First-principles data

Task: estimate the PBE+rVV10L result for MnRuAs in No. 189.
Answer: density of electronic states g(E) within roughly 0.4 eV on either side of the Fermi level 0.571 states/eV per atom, spin polarization near the Fermi level -28.80 % and largest atomic spin magnetic moment 3.591 Bohr magnetons

Q: What does rVV10 give for a sheet of WMoO6 in Pm (2 layers) (remark: doubtful)?
A: The VBM depth below vacuum is 7.77 eV.

Task: estimate the DFT-r2SCAN result for molybdenum-site lead (Pb_Mo) (next to 4 Mo and 4 Ta) in TaMo5 in No. 65 (20% Pb doping).
Answer: density of electronic states g(E) within roughly 0.4 eV on either side of the Fermi level 0.791 states/eV per atom

Q: What does DFT (LDA) give for LiGaAsI in R3m?
A: The electron band mass is 0.06 m0.

Task: estimate the WC result for Zr8CN7 in No. 225.
Answer: density of electronic states g(E) within roughly 0.4 eV on either side of the Fermi level 0.318 states/eV per atom

Q: What does PW91 give for InAl2N3(110) in No. 36 (14.7 Å thick) (remark: doubtful: it includes the strain energy of another functional's geometry)?
A: The specific surface energy is 1.94 J m-2.

Q: What does HSE06@PBE give for a neutral aluminum-on-gallium antisite defect (Al_Ga) in Ga2AlAs3 in No. 44 (30-site supercell)?
A: The calculated largest eigenvalue gap in the neighborhood of the Fermi level is 1.447 eV and the calculated energy separation between the highest filled and lowest empty states is 1.447 eV.

Q: What does MACE-MPA-0+D3(BJ) (machine-learned potential) give for BaCaZr2O6 in No. 225?
A: The G_Hill is 87.33 GPa, the E_Hill is 222.0 GPa, the Γ-point frequency of the computational cell's topmost phonon branch is 818.0 cm-1, the ν_H is 0.271, the longitudinal sound velocity v_l (polycrystalline) is 7.346 km/s and the v_t (polycrystal) is 4.116 km/s.

Task: estimate the DFT-r2SCAN result for rock salt barium oxide(001) (8.2 Å thick).
Answer: specific surface energy 0.44 J m-2

Task: estimate the DFT-PBE result for BaNi2As2(001) in No. 12 (3.9 Å thick).
Answer: average nearest-neighbor distance 2.463 angstrom, slab thickness d between the centres of the outermost atoms 2.811 angstrom and shortest interatomic contact 2.289 angstrom

Q: What does DFT-PBE give for B2 PdCu (remark: doubtful: it includes the strain energy of another functional's geometry)?
A: The heat of formation is -0.08 eV atom⁻¹.
As measured, it has a formation enthalpy of -25.3 kJ/mol.

Q: What does DFT-PBE give for MnCoPdNi in No. 25?
A: The lowest zone-center optical phonon frequency (negative if imaginary) is 124.3 cm-1.

Q: What does DFT-PBEsol give for HfNb2Mo3N6 in P-62m?
A: The density of electronic states g(E) within roughly 0.4 eV on either side of the Fermi level is 0.350 states/eV per atom, the G_Hill is 199.6 GPa, the E_Hill is 501.5 GPa, the Γ-point frequency of the computational cell's topmost phonon branch is 599.1 cm-1, the ΔH_mix relative to NbMoN2 (P-6m2) and HfMoN2 (P-6m2) is -8.751 meV/atom and the ν_H is 0.256.

Task: estimate the DFT-PBEsol result for a neutral germanium-site vacancy (V_Ge) (site 5 of 7) in ordered Sn0.125Ge0.875 in No. 156 (32-site supercell).
Answer: average outward breathing displacement of the defect's nearest neighbours -0.302 angstrom and largest host-atom relaxation distance 0.381 angstrom

Q: What does SevenNet-0+D3(BJ) (machine-learned potential) give for the (0001) surface plane of SnO2 (tin dioxide) in No. 152 (6.3 Å thick)?
A: The specific surface energy is 1.14 J m-2.

Q: What does r2SCAN+D3(BJ)-ATM give for NbMo2WTe8 in Pm (remark: doubtful: it includes the strain energy of another functional's geometry)?
A: The ΔH_mix relative to NbW3Te8 (Pm) and NbMo3Te8 (Pm) is -0.932 meV/atom.